Simulation summary

When NaSrIrH6 (F-43m) is calculated with HSE12, the calculated bandgap is 5.2 eV.
When CsRbLi2S2 (P4mm) is calculated with MS2, the calculated bandgap is 3.3 eV.
We ran HSE06 on CaSr2Br6 (R-3m) and found that its calculated bandgap is 5.6 eV.
When RaSrS2 (R-3m) is calculated with DD-r2SCANH, the calculated bandgap is 4.1 eV.
When CaCdCu4O6 (Pmm2) is calculated with HSE06, the calculated bandgap is 0.0 eV.
We ran M05-2X on Zn5CdTe6 (P31m) and found that its calculated bandgap is 4.7 eV.
We ran HISS on NiCuSn4 (P4/mmm) and found that its calculated bandgap is 0.0 eV.
We ran HSE06 on SnCdZnO3 (P-3m1) and found that its calculated bandgap is 0.5 eV.
We ran DSH on Li6PO5Br (F-43m) (in the unit cell of Li6PO5Cl) and found that its calculated bandgap is 9.3 eV.
We ran r2SCAN+D3(BJ)-ATM+SOC on ScIn2Ga2N5 (Imm2) and found that its calculated bandgap is 1.1 eV.
When LiNbSe3 (R3c) is calculated with LAK, the calculated bandgap is 1.0 eV.
When NiAuSn2 (P-3m1) is calculated with HSE06, the calculated bandgap is 0.0 eV.
We ran r2SCAN+SOC on InAl4P5 (R3m) and found that its calculated bandgap is 1.4 eV.
We ran HSE06 on MgCN2 (R-3m) (under biaxial strain of +1% in the (0001) plane) and found that its calculated bandgap is 5.2 eV.
We ran HSE06 on LaSrMgIn (F-43m) and found that its calculated bandgap is 0.0 eV.
When KLa2F7 (Cmmm) is calculated with rSCAN, the calculated bandgap is 6.7 eV.
We ran HSE06 on orthorhombic FeSe2 (under biaxial strain of +2% in the (010) plane) and found that its calculated bandgap is 1.6 eV. In experiments on unstrained FeSe2 (orthorhombic, Pnnm), the band gap is 1.0 eV.
We ran MS-PBEl on La4SiSeS2 (P2/m) and found that its calculated bandgap is 0.0 eV.
When Rb4SSe (P4/mmm) (under biaxial strain of -0.5% in the (001) plane) is calculated with HSE06, the calculated bandgap is 2.8 eV.
We ran HSE06 on Cd4Zn3S7 (R3m) and found that its calculated bandgap is 2.3 eV.
We ran mBJ on Sr2AgP (R-3m) and found that its calculated bandgap is 1.2 eV.
When Ba2Sr2AsSe2I (P2/m) is calculated with HSE06, the calculated bandgap is 1.1 eV.
When BaSnO2 (Pmmn) (on the lattice of SrSnO2) is calculated with DD-r2SCANH, the calculated bandgap is 2.3 eV.
When BiTeF (P6_3mc) is calculated with DD-PBE0, the calculated bandgap is 1.8 eV.
When Hf2SSe2Te (Pm) is calculated with HSE06+D3(BJ), the calculated bandgap is 0.2 eV.
We ran BEEF-vdW on Al7As2Sb5 (R3m) and found that its calculated bandgap is 0.5 eV.
We ran PBE0 on As2Se3 (Pnma) (remark: doubtful: the k-mesh, or the interpolation on it, may be too coarse) and found that its calculated bandgap is 1.7 eV. In experiments on As2Se3 (P21/c), the band gap is 1.99 eV (single crystal, 10 K, electroabsorption).
When Al5P2As2Sb (R3m) (at p = 1.5 GPa) is calculated with HSE06, the calculated bandgap is 0.9 eV.
When Ag2CuAl (Imm2) (in the unit cell of Ag2CuIn) is calculated with HSE12s, the calculated bandgap is 0.0 eV.
We ran HSE06 on PdMn8 (I4/mmm) (in the unit cell of PdNi8) (remark: doubtful: it relaxed to a cell whose proportions differ from the given one's by over 8%) and found that its calculated bandgap is 0.0 eV.
When Ti4SnGeAs2Te4 (I-42m) is calculated with LDA, the calculated bandgap is 0.0 eV.
We ran B1WC on In2Ga2PSb3 (Cm) (at p = 3 GPa) and found that its calculated bandgap is 0.9 eV.